DFT results

Within DFT-PBE, cubic BaZrO3 (Pm-3m) (-3% biaxial strain in the (001) plane) (remark: without LO-TO splitting) is found to have a top zone-centre optical mode of 567 cm-1. Experimentally, unstrained BaZrO3 (cubic perovskite, Pm-3m) has a highest zone-centre phonon of 520 cm⁻¹ (ceramic, IR spectroscopy).
epsilon-FeSi (No. 198) ([111] axis strained uniaxially by -0.8%) was studied in SevenNet-0 (machine-learned potential) (remark: without LO-TO splitting), where its top zone-centre optical mode equals 404 cm-1. Experimentally, unstrained FeSi (cubic B20, P213) has a highest zone-centre phonon of 454 cm⁻¹ (single crystal, 4 K, far-infrared reflectivity).
Within PET-OMat-S (machine-learned potential), Co3Cr (No. 166) (remark: without LO-TO splitting) is found to have a top zone-centre optical mode of 244 cm-1.
Within DFT-PBEsol, BaSb2O6 (P-31m) (-2.4% biaxial strain in the (11-20) plane) (remark: without LO-TO splitting) is found to have a top zone-centre optical mode of 660 cm-1.
cubic AlLaO3 was studied in DFT-PBE (remark: without LO-TO splitting), where its top zone-centre optical mode equals 654 cm-1.
Within PET-OMAD-S (machine-learned potential), ScCu2 (I4/mmm) (at 15 GPa) (remark: without LO-TO splitting) is found to have a top zone-centre optical mode of 313 cm-1.
Within MACE-MPA-0 (machine-learned potential), Zn2CaS2Te (No. 44) (remark: without LO-TO splitting) is found to have a top zone-centre optical mode of 280 cm-1.
cubic SrF2 (biaxial ε∥ = -1.2%, (110) plane) was studied in DFT-PBEsol (remark: without LO-TO splitting), where its top zone-centre optical mode equals 298 cm-1. Experiment gives unstrained SrF2 (fluorite, Fm-3m) a highest zone-centre phonon of 383 cm⁻¹ (300 K).
Within DFT-PBEsol, ZnHgSSe (No. 156) (biaxial ε∥ = -0.8%, (0001) plane) (remark: without LO-TO splitting) is found to have a top zone-centre optical mode of 314 cm-1.
omeiite (OsAs2) (Pnnm) was studied in DFT-PBEsol (remark: without LO-TO splitting), where its top zone-centre optical mode equals 324 cm-1.
AlGa2N3 (No. 156) (biaxial ε∥ = +3%, (0001) plane) was studied in MACE-MPA-0+D3(BJ) (machine-learned potential) (remark: without LO-TO splitting), where its top zone-centre optical mode equals 732 cm-1.
Within DFT-PBE, NiSi3P4 (No. 121) (remark: without LO-TO splitting) is found to have a top zone-centre optical mode of 488 cm-1.
Within MACE-MPA-0 (machine-learned potential), Be2Ge (No. 225) (biaxial ε∥ = +2.25%, (110) plane) (remark: without LO-TO splitting) is found to have a top zone-centre optical mode of 384 cm-1.
Within DFT (LDA), SnAgCoMn (No. 216) (remark: without LO-TO splitting) is found to have a top zone-centre optical mode of 198 cm-1.
CdPTe3 (No. 12) was studied in PET-OMAD-S+D3(BJ) (machine-learned potential) (remark: without LO-TO splitting), where its top zone-centre optical mode equals 399 cm-1.
NbScO4 (No. 115) (at p = 8 GPa) was studied in DFT-PBE (remark: without LO-TO splitting), where its top zone-centre optical mode equals 669 cm-1.
Ge3Si (P-6m2) (-3% uniaxial strain along [0001]) was studied in GFN1-xTB (tight binding) (remark: without LO-TO splitting), where its top zone-centre optical mode equals 332 cm-1.
MoWSe4 (No. 187) (biaxial ε∥ = +2.4%, (0001) plane) was studied in PBE+D3(BJ) (remark: without LO-TO splitting), where its top zone-centre optical mode equals 341 cm-1.
HfSi5N8 (I-4) was studied in DFT-PBEsol (remark: without LO-TO splitting), where its top zone-centre optical mode equals 957 cm-1.
Within MEAM (force field), PdCo3 (No. 164) (remark: without LO-TO splitting) is found to have a top zone-centre optical mode of 311 cm-1.
Within SevenNet-l3i5 (machine-learned potential), Si3C5 (P-43m) (remark: without LO-TO splitting) is found to have a top zone-centre optical mode of 853 cm-1.
B2 YRh (Pm-3m) was studied in DFT-PBEsol (remark: without LO-TO splitting), where its top zone-centre optical mode equals 146 cm-1.
Within DFT-PBE, Al2PdLi (No. 225) (remark: without LO-TO splitting) is found to have a top zone-centre optical mode of 419 cm-1.
Within DFT (LDA), Ga2Y (No. 191) (remark: without LO-TO splitting) is found to have a top zone-centre optical mode of 285 cm-1.